{"formula": "Ni3Fe", "sg": "C2/m, #12", "xc": "PBE", "DOS within ~0.2 eV of EF [states/eV per atom]": 1.222, "average electron speed at the Fermi level [10⁵ m/s]": 2.509, "spin polarization P close to the Fermi level [%]": -73.47, "largest single-site spin moment (m_max) [μ_B]": 2.722, "observed": "Ni3Fe (Pm-3m): ordered moment = 2.97 μB (for Fe, neutron diffraction)"}
{"formula": "Mn5Al2B2C", "sg": "R-3m", "xc": "PBE", "ΔEf [eV/atom]": -0.17}